formula  space group  case  method  result  expt.
tetragonal Ni₅GeSi  P4/mmm, no. 123  Ge-site In (In_Ge), on 1 of 4 sublattice sites  PET-OMAD-S (machine-learned potential)  substitution energy E_sub 0.98 eV  -
khatyrkite (CuAl₂)  -  -  MACE-MPA-0 (machine-learned potential)  cell volume per atom 14.9 Å³/atom  volume 14.96 Å³/atom (diffraction)